{"formula": "WMnO4", "sg": "Cmcm", "xc": "PBEsol+U", "remark": "not the ground state", "largest local spin magnetic moment μ_spin [μ_B]": 4.619, "measured": "WMnO4 (wolframite, monoclinic P2/c): ordered moment 4.5 μB (for Mn, 9 K, neutron diffraction)"}